Calculated properties

| compound | space group | case | method | remark | result | experiment |
|---|---|---|---|---|---|---|
| Al2SiO5 | Pnnm | - | SevenNet-0 (machine-learned potential) | - | cell volume per atom 11.0 A^3/atom | volume 10.70 Å³/atom (298 K, diffraction) |
| ordered Ga0.75Al0.25As0.75P0.25 | R3m | - | r2SCAN meta-GGA | without LO-TO splitting | ω_max(Γ) 435 1/cm | - |
| SrSb2O4 | C2/m | - | vdW-DF-C09 | doubtful: it relaxed to a cell whose proportions differ from the given one's by over 8% | cell volume per atom 17.1 A^3/atom | - |
| FeAlGe | P4/nmm | +4.5% shear strain between [110] and [001] | r2SCAN meta-GGA | - | average distance from each atom to its closest neighbor 2.430 Å; minimum first-shell coordination distance d_min of Fe 2.415 Å; largest Fe–ligand distance in the first coordination shell 2.805 Å | - |
| CdHg4SSe4 | I-4m2 | - | r²SCAN+rVV10 | - | formation energy from the elements -0.33 eV per atom | - |
| Li6SbO5I | F-43m | in the unit cell of Li6PO5I | r2SCAN meta-GGA | - | static relative permittivity 8.2 | - |
| BaAuSn | P63/mmc | - | OFR2 | - | electronic DOS in a window of about ±0.2 eV centered on the Fermi energy 1.002 states/eV per atom | - |
| SnPbSeTe | Pmm2 | - | HSE06 hybrid DFT | - | calculated band-gap energy 0.64 eV | - |